Simulation summary

[PBEsol] LaIr3GeSi (P6/mmm), -3% biaxial strain in the (0001) plane: perpendicular strain ε⊥ along the (0001) normal = 2.171 %
[PBE] Na2BiSbO6 (No. 146), -0.5% isotropic strain within the (0001) plane: E_strain = 0.624 meV per atom, average in-plane stress (tensile positive) = -1.166 GPa
[vdW-DF-cx] Hg3SeTe2 (P3m1), on the lattice of Cd3SeTe2: calculated E_gap = 0.0 eV
[PBEsol] NaRhPtBi (No. 216): D_calc = 12.42 g/cc, mean NN distance = 2.844 angstrom, lattice parameter a = 6.568 angstrom, average of the 8 shortest interatomic distances from the Na site = 2.844 angstrom
[PET-MAD-S 1.6 (machine-learned potential)] TiTaC2 (Pmmn), +3% shear strain between [001] and [100]: lowest zone-center optical phonon frequency (negative if imaginary) = 103.3 1/cm
[PBE] GeSi2O6 (No. 21), uniaxial strain ε = +2% along [010]: volume = 15 Å³/atom
[PBE] TiTaSi4 (Pmma) (remark: doubtful: it includes the strain energy of another functional's geometry): E_form = -0.4 eV atom⁻¹
[PBEsol] IrMoNi2Si4 (No. 6): volume = 13 Å³/atom
[PBEsol] HfZrSe4 (R-3m), +1% biaxial strain in the (0001) plane: perpendicular strain ε⊥ along the (0001) normal = -0.591 %
[PBEsol] InGa3P4 (P-4m2), on the lattice of InGa3As4: mean NN distance = 2.481 angstrom, average of the 4 shortest interatomic distances from the P site = 2.500 angstrom
[PET-OMat-S (machine-learned potential)] calcite-type FeCO3, uniaxial strain ε = -3% along [1-100]: volume = 10 Å³/atom; vs experiment: unstrained FeCO3 (R-3c): volume = 9.75 Å³/atom (diffraction)
[r2SCAN] WAl5 (No. 182), uniaxial strain ε = +0.8% along [0001]: volume = 15 Å³/atom
[PBE+D3(BJ)] SnPtS2Se2 (No. 6): minimum distance from S to its nearest neighbors = 2.433 angstrom, maximum distance from S to its first-shell neighbors = 2.604 angstrom
[PBE] HfTiI8 (P2), -1% uniaxial strain along [100]: hole eff. mass (directional harmonic avg.) = 0.580 m_e
[SevenNet-0 (machine-learned potential)] CuBr (No. 186): E_form = -0.3 eV atom⁻¹; vs experiment: CuBr (F-43m): formation enthalpy = -104.6 kJ/mol (298 K)
[PBE] cubic KMnF3, spins antiparallel between neighbouring (110) planes (remark: doubtful: it includes the strain energy of another functional's geometry): energy referenced to the solution from a ferromagnetic initial guess = -36.45 meV per Mn atom